trigonal calcium magnesium nitride (CaMg2N2) [P-3m1, #164] by r2SCAN → net magnetic moment μ 0.00 μB per atom
monoclinic Cu2CdGeSeS3 [Cm, #8], (221) surface by r2SCAN → E_surf 0.51 J m⁻²
orthorhombic Sc4IrTe [Pnma, #62] by r²SCAN+rVV10, with independent particles → Im(ñ) of the film at 365 nm 2.04, n (film, λ = 365 nm) 2.95
cubic vanadium (V) [Im-3m, #229], (211) surface by r2SCAN → work function 3.94 eV [experiment: V (Im-3m): work function = 4.3 eV]
ZrSnO4 [Cmmm] by r²SCAN+rVV10 → formation energy -2.83 eV/atom
cubic LiCa4B3N6 [Im-3m, #229] by HSE06 → fractional four-phonon scattering rate Γ4/Γ_tot of heat-carrying phonons at 300 K from the HSE06 Boltzmann transport equation (BTE) 15.9 %
monoclinic Fe3CrV4O16 [C2, #5] by r²SCAN+U, with HSE06's ε∞ → maximum phonon frequency ω_max at Γ (with NAC) 1050 cm^-1, zero-frequency birefringence 0.201
cubic AgTe3 [Im-3m, #229] by r2SCAN → net magnetic moment μ 0.00 μB per atom
rhombohedral Al6C3N2 [R-3m, #166] by r2SCAN → phonon MFP at 50% of cumulative κL at 300 K from the Boltzmann transport equation with r2SCAN 47.0 nm, proportion of heat-carrying phonon scattering due to four-phonon interactions in an r2SCAN BTE calculation at 300 K 3.4 %
orthorhombic iodosyl trifluoride (IOF3) [P2_12_12_1, #19] by r²SCAN+D4 → cell volume per atom 15.3 Å^3/atom
monoclinic Na3Mn4Te6 [C2/m, #12] by Meep, on r²SCAN → dense L/S contrast of the mask 97.2 %, best focus (BF) difference between two pitches on the photomask 5.3 nm
orthorhombic Ag2SnSeS2 [Cmc2_1, #36], gap: HSE06, wavelength: 589, thickness: 500 by r2SCAN → calculated Kane energy EP of the lowest direct interband transition 3.46 eV